DFT results

MnRhGe (space group Ima2) by DFT-PBE → average volume per atom 15 Å³ per atom [measured: volume = 14.71 Å³/atom (diffraction)]
Ta2WCo2B4 (space group C2/m, No. 12) by DFT-PBE → average volume per atom 10 Å³ per atom
Cs2GaH4I (space group P4/nbm, No. 125) by DFT (r2SCAN) → average volume per atom 27 Å³ per atom
BaSi3P2S4 (space group P1, No. 1) by r2SCAN+rVV10 → average volume per atom 22 Å³ per atom
Lu7Ni2 (space group C2/c, No. 15) by DFT-PBE → average volume per atom 25 Å³ per atom
cubic rhenium(VI) oxide by DFT-PBE → average volume per atom 13 Å³ per atom [measured: volume = 13.02 Å³/atom (diffraction)]
KNaCr2F6 (space group P21, No. 4) by DFT-PBE → average volume per atom 15 Å³ per atom
K4V5O14 (space group C2, No. 5) by r2SCAN+rVV10 → average volume per atom 16 Å³ per atom
Ti4MoSi2B (space group Fmmm, No. 69) by DFT (r2SCAN) → average volume per atom 14 Å³ per atom
GdGaI (space group P-3m1) by r2SCAN+rVV10 → average volume per atom 29 Å³ per atom
caesium hexafluorozirconate (space group P-3m1, No. 164) by DFT-PBEsol → average volume per atom 19 Å³ per atom [measured: volume = 19.81 Å³/atom (diffraction)]
AgFeCl6 (space group P2/m, No. 10) by r2SCAN+rVV10 → average volume per atom 24 Å³ per atom